According to MN15-L, Cs2SrRuO6 in Fm-3m has a computed smallest direct gap of 0.653 eV.
As measured, MgGeN2 (Pna21) has a band gap of 4.28 eV (film, optical transmittance). At the SG4 level, tetragonal magnesium germanium nitride (MgGeN2) in I-42d shows a computed smallest direct gap of 2.581 eV.